Computed values

delafossite cuprous chromite by DFT (r2SCAN) (remark: not the ground state) => density 5.576 g cm⁻³, nearest-neighbor distance averaged over all atoms 1.880 angstrom, a-axis length 2.986 angstrom, unit-cell edge length c 17.06 angstrom, average distance from the Cu site to its 2 nearest neighbors 1.842 angstrom; vs observed: a = 2.973, c = 17.086 Å (delafossite 3R, ceramic, 300 K, hexagonal setting, powder XRD)
Li3Zn (Fm-3m, cubic) by DFT (PBEsol) => density 2.256 g cm⁻³, nearest-neighbor distance averaged over all atoms 2.741 angstrom, a-axis length 6.331 angstrom, average distance from the Zn site to its 8 nearest neighbors 2.741 angstrom
Ta2Nb5C7 (C2/m, monoclinic) by DFT (PBEsol) => density 9.825 g cm⁻³, nearest-neighbor distance averaged over all atoms 2.215 angstrom, a-axis length 10.43 angstrom, lattice parameter b 3.140 angstrom, unit-cell edge length c 9.442 angstrom, lattice angle β of the conventional cell 95.67 deg
GeHfO4 (P312, trigonal) by DFT (r2SCAN) => density 3.477 g cm⁻³, nearest-neighbor distance averaged over all atoms 1.780 angstrom, a-axis length 5.987 angstrom, unit-cell edge length c 9.698 angstrom, average distance from the Hf site to its 4 nearest neighbors 1.926 angstrom
Hg4Sn2S4TeSe (Amm2, orthorhombic) by DFT (PBE) => density 7.668 g cm⁻³, nearest-neighbor distance averaged over all atoms 2.746 angstrom, a-axis length 5.747 angstrom, lattice parameter b 5.757 angstrom, unit-cell edge length c 18.00 angstrom, first-shell ⟨d⟩ at the Hg site 2.888 angstrom
ZnCr2O2Se2 (Cm, monoclinic), antiferromagnetic order between adjacent (010) planes by DFT (PBEsol) => density 5.519 g cm⁻³, nearest-neighbor distance averaged over all atoms 2.074 angstrom
Mg2ZrSnO6 (I4/m, tetragonal) by DFT (PBEsol) => density 4.860 g cm⁻³, nearest-neighbor distance averaged over all atoms 2.080 angstrom, a-axis length 5.547 angstrom, unit-cell edge length c 7.873 angstrom, average distance from the Mg site to its 8 nearest neighbors 2.555 angstrom
HfV3O8 (Pm, monoclinic) by DFT (PBEsol) => density 3.882 g cm⁻³, nearest-neighbor distance averaged over all atoms 1.810 angstrom, a-axis length 5.859 angstrom, lattice parameter b 3.781 angstrom, unit-cell edge length c 8.872 angstrom, lattice angle β of the conventional cell 91.21 deg
CoNiSn2 (Pnnm) by DFT (PBEsol) => density 8.882 g cm⁻³, nearest-neighbor distance averaged over all atoms 2.556 angstrom, a-axis length 5.093 angstrom, lattice parameter b 6.771 angstrom, unit-cell edge length c 3.850 angstrom, average distance from the Sn site to its 8 nearest neighbors 2.776 angstrom
cubic spinel zinc germanate by DFT (PBE) => density 5.876 g cm⁻³, nearest-neighbor distance averaged over all atoms 1.905 angstrom, a-axis length 8.456 angstrom, average distance from the Ge site to its 4 nearest neighbors 1.818 angstrom; vs observed: Zn2GeO4 (hexagonal, R-3): density = 4.82 g/cm³
Ba4HfZr3O12 (Im-3m, cubic), +2% equibiaxial strain in (001) by DFT (LDA) => density 6.717 g cm⁻³, nearest-neighbor distance averaged over all atoms 2.256 angstrom, shortest O–neighbor distance in the first coordination shell 2.046 angstrom, longest O bond length in the first coordination shell 2.131 angstrom, (001) out-of-plane strain -0.938 %
CoSBr (Pmmn, orthorhombic) by rev-vdW-DF2 => density 4.861 g cm⁻³, nearest-neighbor distance averaged over all atoms 2.287 angstrom, a-axis length 3.388 angstrom, lattice parameter b 4.395 angstrom, unit-cell edge length c 7.842 angstrom, average distance from the Co site to its 6 nearest neighbors 2.298 angstrom
Ba2ZrNbO6 (P4/mmm, tetragonal) by DFT (PBE) => density 6.291 g cm⁻³, nearest-neighbor distance averaged over all atoms 2.247 angstrom, a-axis length 4.181 angstrom, unit-cell edge length c 8.378 angstrom, average distance from the Ba site to its 12 nearest neighbors 2.958 angstrom
HfTiNi6 (P-6m2) by DFT (PBEsol) => density 10.14 g cm⁻³, nearest-neighbor distance averaged over all atoms 2.479 angstrom, a-axis length 5.120 angstrom, unit-cell edge length c 4.174 angstrom, average distance from the Ti site to its 12 nearest neighbors 2.572 angstrom
CdZn2S3 (P3m1) by DFT (PBEsol) => density 4.473 g cm⁻³, nearest-neighbor distance averaged over all atoms 2.348 angstrom, a-axis length 3.885 angstrom, unit-cell edge length c 9.636 angstrom, average distance from the Cd site to its 4 nearest neighbors 2.484 angstrom
PdHgP4 (Pc, monoclinic) by DFT (PBEsol) => density 6.601 g cm⁻³, nearest-neighbor distance averaged over all atoms 2.287 angstrom, a-axis length 6.091 angstrom, lattice parameter b 4.975 angstrom, unit-cell edge length c 7.778 angstrom, lattice angle β of the conventional cell 113.1 deg